SnHgSe2 in P4/mmm, at 1.5 GPa / LAK / volume 26.6 Å³ per atom
YRu3SnSi in P-6m2, #187 / GGA-PBE / volume 18.1 Å³ per atom
TaW2MoP4 in Pmm2, #25, uniaxially strained by +3% along [100] / GGA-PBE / volume 15.1 Å³ per atom
1T-HfSe2 / r²SCAN+rVV10 / volume 25.2 Å³ per atom
GaN, (0001) in-plane biaxial strain of -2% / Stillinger-Weber (force field) / volume 11.2 Å³ per atom; vs experimental value: unstrained GaN (P63mc): volume = 11.52 Å³/atom (diffraction)
CsCaI2Br in Pmmm, #47 / PET-OMat-S (machine-learned potential) / volume 44.2 Å³ per atom
Ti4IrCu3 in P4/mmm, #123 / GGA-PBEsol / volume 14.1 Å³ per atom
NaCd3 in Pm-3m / PET-MAD-S 1.6 (machine-learned potential) / volume 22.7 Å³ per atom
Pd3PtAl3Ge in R3, #146 / GGA-PBE / volume 15.0 Å³ per atom
RuMn2Pd in P4/mmm / GGA-PBEsol / volume 13.4 Å³ per atom
Ge2Sb2Se5 in Cm, #8 / GGA-PBEsol / volume 25.1 Å³ per atom
Li8TaO6 in R-3, #148 / PET-OMat-S (machine-learned potential) / volume 8.9 Å³ per atom
ordered Ga0.5Al0.5P0.75As0.25 in Amm2, #38 / LDA / volume 20.4 Å³ per atom
In3GaNAs3 in Pm, #6 / GGA-PBE / volume 24.2 Å³ per atom
YLaCl6 in P-6, #174 / r²SCAN / volume 25.3 Å³ per atom
MgS in P63mc, #186 / PET-OMat-S (machine-learned potential) / volume 23.1 Å³ per atom; vs experimental value: MgS (Fm-3m): volume = 17.61 Å³/atom (diffraction)